crystal; symmetry; system; theory; remark; result; measured
zinc-blende CdS; F-43m; Pt substituting for Cd, 1 in 16; PBEsol; -; "total spin magnetic moment of the cell 2 Bohr magnetons; largest on-site spin moment 0.721 Bohr magnetons"; -
Ti₅Mo₃; P4/mmm, No. 123; -; PET-OMAD-S (machine-learned potential); -; atomic volume 15.7 Å3/atom; -
scheelite-type SrMoO4; I41/a; Y substituting for Mo, 25% Y; r2SCAN; -; "computed largest eigenvalue gap in the neighborhood of the Fermi level 2.330 eV; computed ε(lowest unoccupied) − ε(highest occupied) 0.338 eV"; -
Nb₃Se₂; I4/mmm, No. 139; isolated sheet, 1-layer slab; TM; doubtful: it includes the strain energy of another functional's geometry; formation energy from the elements -0.66 eV/atom; -
SrAu₂Ga₂; Cmme, No. 67; Al at the Ga position (Al_Ga) (5-fold site), on 1 of 12 sublattice sites; HSE06; -; ΔE_sub -0.20 eV; -
MgHg₄Se₄Te; I4̄m2, No. 119; -; r2SCAN; -; computed electronic band gap 0.00 eV; -
indium bismuthide (InBi); Pmmn, No. 59; (010)-oriented surface, slab thickness = 14.1 Å; HSE06; doubtful; density of states within about 0.2 eV of the Fermi energy 0.444 states/eV per atom; -
NiCu₅; P3̄m1, No. 164; -; r²SCAN+rVV10; -; magnetic moment per atom 0.06 μ_B/atom; -
Ca₃Pt₈In; Cm, No. 8; -; PBEsol; -; density of states within about 0.4 eV of the Fermi energy 0.464 states/eV per atom; -
BaRu₂Ge₂(010) slab; Fddd, No. 70; slab thickness = 13.1 Å; r²SCAN+SOC; -; density of states within about 0.2 eV of the Fermi energy 0.569 states/eV per atom; -
chalcopyrite MgSiP2; I-42d; Mo substituting for Mg, 10% Mo; HISS; doubtful; computed largest eigenvalue gap in the neighborhood of the Fermi level 1.329 eV; undoped MgSiP2 (chalcopyrite, I-42d): band gap = 2.34 eV (UV-vis-NIR transmittance)
BiSb₂Au₃F₁₈; Immm, No. 71; -; PBEsol; -; formation energy from the elements -1.73 eV/atom; -